Computed values

magnesium sulfide (F-43m) was studied in PET-OMat-S+D3(BJ) (machine-learned potential), where its volume equals 22.2 Å³/atom. When MgS (Fm-3m) is measured, the volume is 17.61 Å³/atom (diffraction).
InBa3O (Pm-3m) ((001) plane strained biaxially by +1%) was studied in DFT (PBEsol), where its density of states within about 0.2 eV of the Fermi level equals 0.941 states/eV per atom, its Drude plasma energy (mean over directions) equals 3.277 eV, its Drude plasma energy (in the basal plane) equals 3.262 eV, its Drude plasma energy (along c) equals 3.308 eV, its resistivity times mean free path, ρλ (mean over directions) equals 16.28 10⁻¹⁶ Ω m² and its resistivity times mean free path, ρλ (in the basal plane) equals 16.39 10⁻¹⁶ Ω m².
Ga2NiFe5 (I4/mmm) (-3% (100) biaxial strain, out-of-plane dimension fixed) was studied in DFT (PBEsol), where its calculated band gap equals 0.00 eV.
Within hybrid DFT (HSE06), Fe2CoIr6 (P-31m) is found to have a magnetic moment of 0.98 μB/atom.